Computed values

formula & symmetry & case & theory & remark & volume per atom [Å3/atom] & measured \\
\hline
cubic perovskite barium zirconate & - & at 8 GPa, started as P4mm & rigid-ion Morse (force field) & - & 14 & BaZrO3 (Pm-3m) at ambient pressure: volume 14.73 Å³/atom (diffraction) \\
Ti3SiO8 & R-3 & - & PBE & - & 9 & - \\
Al2YLuO6 & P4/mmm, No. 123 & at 8 GPa & r²SCAN & - & 9 & - \\
ZrGeSiO6 & P2, No. 3 & at 5 GPa & rigid-ion Morse (force field) & - & 18 & - \\
rhombohedral barium bismuthate & R-3, No. 148 & - & PBEsol & - & 16 & volume 16.52 Å³/atom (diffraction) \\
CoMoSi & F-43m, No. 216 & - & PET-OMat-S (machine-learned potential) & - & 14 & - \\
NbMoSe3S & P3m1 & -3% biaxial strain in the (0001) plane & GFN1-xTB (tight binding) & doubtful: it relaxed to a cell whose proportions differ from the given one's by over 8% & 17 & - \\
BiPbGd & I41/amd, No. 141 & - & PBE+U & - & 30 & - \\
Al2Ga2InP5 & R3m, No. 160 & - & PBEsol & - & 21 & - \\
W2ZnMgO8 & P2, No. 3 & - & PET-OMat-S (machine-learned potential) & - & 12 & - \\
InGa6AlN8 & Pm & - & PET-OMat-S (machine-learned potential) & - & 12 & - \\
Zn2Ta & P63/mmc, No. 194 & - & PBE & - & 15 & - \\